Computed values

formula  symmetry  case  theory  remark  result  experimental value
Ti4Pt12Si15Ge  Cm  -  DFT-r2SCAN  -  length of lattice vector a 11.09 Å; unit cell dimension b 14.32 Å; lattice parameter c 8.295 Å  -
CsPbBr3  I4/mcm  (100) surface, 16.6 Å film  DFT (LDA)  -  E_vac − E_CBM 4.14 eV  -
C54-TiSi₂(100) slab  -  6.0-Å-thick slab  SCAN  -  density of states within about 0.2 eV of the Fermi energy 0.617 states/eV per atom  -
C-type Gd₂O₃  -  Cl incorporated on the O sublattice, substituted fraction x = 1/24  DFT-PBEsol  -  substitution energy E_sub 3.68 eV  -
LaPd₂Sb₂(100) slab  P4/nmm, no. 129  9.2-Å-thick slab  DFT-r2SCAN  -  work function 4.17 eV  -
KAlF₄(100) slab  I4̄m2, no. 119  18.3-Å-thick slab  SevenNet-0 (machine-learned potential)  -  specific surface energy 0.20 J/m2  -
SnSi₃Ge₄  Amm2, no. 38  -  DFT-r2SCAN  -  calculated E_gap (HOMO-LUMO) 0.187 eV  -
SrCaBrCl₃  R3m, no. 160  -  DFT-PBE  -  calculated VBM–CBM gap 4.84 eV  -
4H-NbSe2  P-6m2  -  DFT-PBEsol  doubtful: it includes the strain energy of another functional's geometry  formation energy per atom -0.87 eV per atom  -
rock-salt MgS  Fm-3m  -  HSE06@PBE  -  calculated VBM–CBM gap 3.82 eV  -
Zr₃TiPt₄Si₄  Pm, no. 6  neutral vacancy on the Zr sublattice (next to 6 Pt, 5 Si and 4 Zr), supercell of 24 atoms  DFT-PBEsol  -  density of states within about 0.4 eV of the Fermi energy 0.510 states/eV per atom  -
FeCoPd  I4mm, no. 107  neutral vacancy on the Pd sublattice, 27-atom cell, μ_i = μ_i(pure element)  DFT-PBE  -  energy of formation 1.85 eV  -
hexagonal close-packed Ni(101̄0) slab  -  16.9-Å-thick slab  PET-OMat-S (machine-learned potential)  -  specific surface energy 2.06 J/m2  Ni (Fm-3m): mean surface energy 2.385 J/m² (high temperature, printed temperature unit doubtful)
InGaAl₂P₄(112̄0) slab  P3m1, no. 156  7.8-Å-thick slab  DFT-PBE  -  E_vac − E_CBM 3.64 eV  -
Ni₂RhTe₄  C2/m, no. 12  -  DFT-PBEsol  -  mean atomic volume 20.3 Å³/atom  -
IrNiCu₂Al₄  Cmmm, no. 65  -  SevenNet-0 (machine-learned potential)  -  mean atomic volume 13.2 Å³/atom  -
OsSe₂  Pa3̄, no. 205  -  DFT-PBEsol  -  mean atomic volume 17.4 Å³/atom  volume 17.52 Å³/atom (diffraction)
MgCu2-type BaRh₂  -  neutral vacancy on the Rh sublattice, 24-atom simulation cell, Ba-rich chemical potentials  DFT-r2SCAN  doubtful  energy of formation 0.31 eV  -
GeSiO4  Pc  (010) surface, 5.1 Å film  DFT-PBEsol  -  specific surface energy 0.68 J/m2  -
GaAlSb₂  R3m, no. 160  -  DFT (LDA)  -  length of lattice vector a 4.298 Å; lattice parameter c 21.06 Å; density ρ 5.030 g/cm3; avg. NN distance r_NN 2.627 Å; average distance between Al and its 4 nearest neighbours 2.637 Å  -
HfPtS₂Se₂  Pm, no. 6  2D form, 1-layer  optB88-vdW  -  formation energy per atom -0.91 eV per atom  -
Cd₆S₃SeTe₂  P3m1, no. 156  Mn incorporated on the Cd sublattice (site 6 of 6), substituted fraction x = 1/18  revPBE  -  total spin moment per cell 5 μB; largest single-site spin moment (m_max) 4.526 μB  -
Bi₂Sb₂Te₅Se  Pm, no. 6  -  PET-OMAD-S+D3(BJ) (machine-learned potential)  -  formation energy per atom -0.19 eV per atom  -
WTiO₄(001) slab  P2₁/c, no. 14  9.8-Å-thick slab  DFT-PBEsol  -  avg. NN distance r_NN 1.881 Å; film thickness measured between the outermost atomic centers 9.073 Å; shortest interatomic distance d_min 1.778 Å  -